Calculated properties

[r2SCAN] hexagonal Ge6Mn6Y [P6/mmm]: lattice parameter a = 5.164 Å, unit-cell edge length c = 8.185 Å [lab value: a = 5.233, c = 8.153 Å]
[PBEsol] tetragonal AlAs3Ga2 [I-4m2]: lattice parameter a = 4.007 Å, unit-cell edge length c = 16.99 Å, mass density = 4.763 g/cm3, mean nearest-neighbor separation = 2.453 Å, mean bond length at the As site for 4-fold coordination = 2.453 Å
[r2SCAN] monoclinic SbSeZr [C2/m], germanium on the antimony site (Ge_Sb), 1 in 10: lattice parameter a = 6.763 Å, lattice parameter b = 13.20 Å, unit-cell edge length c = 3.765 Å, doped-site bond distance d_avg, averaged over the 6 nearest neighbours = 2.870 Å, per-atom volume change ΔV/V_0 = -1.401 %
[r2SCAN] trigonal BInSb2 [P3m1]: lattice parameter a = 4.113 Å, unit-cell edge length c = 7.117 Å, mass density = 5.879 g/cm3, mean nearest-neighbor separation = 2.446 Å, shortest interatomic distance = 2.295 Å